PBE run on Pd₂Al (#62) finished: lattice constant a = 5.478 Å, b-axis lattice constant = 4.097 Å, unit-cell edge length c = 7.871 Å
r2SCAN+D3 run on YNiC₂ (#38) finished: lattice constant a = 3.587 Å, b-axis lattice constant = 4.473 Å, unit-cell edge length c = 5.962 Å; vs measured: a = 3.573, b = 4.508, c = 6.035 Å (orthorhombic CeNiC2-type, Amm2 setting, powder XRD, on the paper's own axes)
revPBE+D3 run on BiSbTeSe₂ (#160) finished: lattice constant a = 4.138 Å, unit-cell edge length c = 28.536 Å; vs measured: a = 4.16, c = 29.41 Å (powder XRD of crushed crystals)
r2SCAN+D4 run on EuPd₂Si₂ (#139) finished: lattice constant a = 4.210 Å, unit-cell edge length c = 9.927 Å; vs measured: a = 4.16 Å (50 K)
r²SCAN run on Na₂Zn₃(SeO₃)₄ (#15) finished: lattice constant a = 12.173 Å, b-axis lattice constant = 6.711 Å, unit-cell edge length c = 14.563 Å, unit cell parameter beta = 90.28 deg
r²SCAN run on PbCl2-type ThS₂ (#62) finished: lattice constant a = 7.288 Å, b-axis lattice constant = 4.311 Å, unit-cell edge length c = 8.653 Å; vs measured: a = 7.267, b = 4.273, c = 8.615 Å (diffraction, on the paper's own axes)
PBE0 run on Ce2O3 (P-3m1) finished: lattice constant a = 3.865 Å, unit-cell edge length c = 6.098 Å; vs measured: a = 3.88, c = 6.06 Å (D5_2 type, trigonal)
r2SCAN+D4 run on K₆Yb₃P₅S₂₀ (#15) finished: lattice constant a = 27.134 Å, b-axis lattice constant = 12.579 Å, unit-cell edge length c = 25.234 Å, unit cell parameter beta = 118.23 deg
BEEF-vdW run on YNiSb (F-43m) finished: lattice constant a = 6.395 Å; vs measured: a = 6.312 Å (diffraction)
optB88-vdW run on olivine Tm₂ZnS₄ finished: lattice constant a = 13.330 Å, b-axis lattice constant = 7.755 Å, unit-cell edge length c = 6.288 Å; vs measured: a = 13.308, b = 7.769, c = 6.285 Å (diffraction, on the paper's own axes)
r2SCAN0 run on HfAg (P4/nmm) finished: lattice constant a = 3.430 Å, unit-cell edge length c = 6.592 Å
rVV10 run on cubic Laves phase LaRh₂ finished: lattice constant a = 7.776 Å; vs measured: a = 7.64 Å (C15 Cu2Mg type)
PBE0 run on beta-K₂CrO₄ finished: lattice constant a = 7.680 Å, b-axis lattice constant = 5.975 Å, unit-cell edge length c = 10.467 Å; vs measured: a = 7.663, b = 5.922, c = 10.388 Å (diffraction, on the paper's own axes)
BLYP run on orthorhombic I (remark: it relaxed far from the starting structure) finished: lattice constant a = 16.907 Å, b-axis lattice constant = 4.985 Å, unit-cell edge length c = 10.010 Å; vs measured: a = 4.78, c = 9.77 Å (on the paper's own axes)
BLYP run on Pb₄Ga₄GeS₁₂ (#114) finished: lattice constant a = 13.285 Å, unit-cell edge length c = 6.590 Å; vs measured: a = 12.673, c = 6.128 Å
r²SCAN run on rock-salt MnS finished: lattice constant a = 5.168 Å; vs measured: a = 5.224 Å (NaCl type)
r2SCAN+rVV10 run on ZrSe₃ (#11) finished: lattice constant a = 5.438 Å, b-axis lattice constant = 3.762 Å, unit-cell edge length c = 9.494 Å, unit cell parameter beta = 97.56 deg; vs measured: a = 5.415, b = 3.753, c = 9.473 Å (295 K, powder X-ray diffraction, on the paper's own axes)
BEEF-vdW run on YbAgGe (#189) finished: lattice constant a = 7.257 Å, unit-cell edge length c = 4.295 Å; vs measured: a = 7.052, c = 4.139 Å (diffraction)
revTPSS run on Ca₁₂Al₁₄O₃₃ (#82) finished: lattice constant a = 12.048 Å, unit-cell edge length c = 11.953 Å
B3LYP run on Heusler Co₂FeGe (#225) finished: lattice constant a = 5.789 Å; vs measured: a = 5.743 Å
r2SCANh run on alpha-WB (I41/amd) finished: lattice constant a = 3.121 Å, unit-cell edge length c = 16.885 Å; vs measured: a = 3.11, c = 16.92 Å (tetragonal)
revTPSS run on A15 Nb₃Ge finished: lattice constant a = 5.114 Å; vs measured: a = 5.174 Å (A15, neutron-irradiated to 3.4e19 n/cm2, order parameter 0.46)
HSEsol run on c-Zr₃N₄ (#220) finished: lattice constant a = 6.686 Å; vs measured: a = 6.74 Å (cubic (c-Zr3N4))
r2SCAN+D3 run on Heusler Rh₂MnSn (#225) finished: lattice constant a = 6.224 Å; vs measured: a = 6.252 Å (L21, 298 K)
vdW-DF-cx run on Rh₂Si (#62) finished: lattice constant a = 5.374 Å, b-axis lattice constant = 3.934 Å, unit-cell edge length c = 7.413 Å; vs measured: a = 5.41, b = 3.93, c = 7.38 Å (X-ray diffraction, on the paper's own axes)
r2SCANh run on Pd2Ga (Pnma) finished: lattice constant a = 5.561 Å, b-axis lattice constant = 4.046 Å, unit-cell edge length c = 7.749 Å; vs measured: a = 5.483, b = 4.056, c = 7.786 Å (295 K, diffraction, on the paper's own axes)
r2SCAN+D3 run on La₅Si₃ (#140) finished: lattice constant a = 7.995 Å, unit-cell edge length c = 13.879 Å; vs measured: a = 7.95, c = 14.04 Å (Cr5B3 type)
RPBE run on wurtz-stannite AgCd₂GaS₄ finished: lattice constant a = 8.367 Å, b-axis lattice constant = 7.095 Å, unit-cell edge length c = 6.777 Å; vs measured: a = 8.139, b = 6.939, c = 6.601 Å (293 K, diffraction, on the paper's own axes)
PBE run on KEuGeS4 (P21) finished: lattice constant a = 6.741 Å, b-axis lattice constant = 6.735 Å, unit-cell edge length c = 8.822 Å, unit cell parameter beta = 107.13 deg
HSE06 run on rock-salt RbF finished: lattice constant a = 5.692 Å; vs measured: a = 5.64 Å (diffraction)
PBE run on Ba₂B₁₀O₁₇ (#2) (remark: it relaxed far from the starting structure) finished: lattice constant a = 6.805 Å, b-axis lattice constant = 10.161 Å, unit-cell edge length c = 10.292 Å, unit-cell parameter α = 75.15 deg, unit cell parameter beta = 82.49 deg, unit cell angle ∠(a, b) = 72.10 deg
revPBE+D3 run on LiNiPO4 (Pnma) (remark: D3 may have made this false) finished: lattice constant a = 10.023 Å, b-axis lattice constant = 5.853 Å, unit-cell edge length c = 4.682 Å; vs measured: a = 10.033, b = 5.857, c = 4.679 Å (powder X-ray diffraction, on the paper's own axes)